DFT results

At the PBEsol level, SrB₂PbO₆ in R-3 shows a volume of 12.6 Å³/atom.
At the WC level, Pb₂NiF₆ in P-3m1 shows a largest spin moment on one atom of 1.627 μB.
According to PBEsol, ordered Ti₂Ga₀.₅Al₀.₅N in P-6m2 has a theoretical band gap of 0.00 eV.
At the LDA level, Ti₂Al₃ in I4/mmm shows a density of states within about 0.2 eV of the Fermi level of 0.776 states/eV per atom.
According to HSE12, A15 V₃Au in Pm-3n (+1.5% biaxial strain parallel to (111)) has a theoretical band gap of 0.00 eV. Experimentally, unstrained V3Au (A15, Pm-3n) has a band gap of 0 eV (a metal, no gap).
According to evGW0@r2SCAN, Cs2La2TeSe3 in P3m1 (+1% biaxial strain in the (11-20) plane) has a theoretical band gap of 2.86 eV.
At the r2SCAN level, ordered Mg₀.₅Zn₀.₅Te in Pmn2₁ (uniaxially strained by +2% along [100]) shows a theoretical band gap of 2.21 eV.
At the r2SCAN level, AlB₂N₂P in P3m1 shows a volume of 9.4 Å³/atom.
According to LDA, bismuth oxytelluride in I4/mmm has a theoretical band gap of 0.00 eV.
According to r2SCAN, ordered Sc₀.₅In₀.₅N in R-3m (cell parameters taken from YScN₂) has a mean distance to the nearest neighbour of 2.337 Å and a mean distance from the In site to its 6 nearest neighbours of 2.390 Å.
According to EAM (force field), MoFe₂Pt in I-4m2 has a volume of 13.3 Å³/atom.
According to LAK, PtCo₂CuAl₄ in R-3m has a density of states within about 0.2 eV of the Fermi level of 0.271 states/eV per atom.
According to r2SCAN, tantalum diarsenide in C2/m (+2.25% shear, axes [010] and [001]) has an energy relative to the unstrained cell of 3.021 meV/atom and a shear stress of 2.381 GPa.
According to r2SCAN+D3(BJ), C10H7N3 in P-1 (-1.2% biaxial strain in the (010) plane) has a volume of 10.0 Å³/atom. In experiments on unstrained C10H7N3 (P-1), the volume is 10.56 Å³/atom (293 K, diffraction).
At the r2SCAN level, K₂CdTiO₄ in I-4 shows a theoretical smallest direct gap of 3.916 eV.
At the r2SCAN level, ScCu2TaO6 in R3 (remark: doubtful) shows a volume of 10.9 Å³/atom.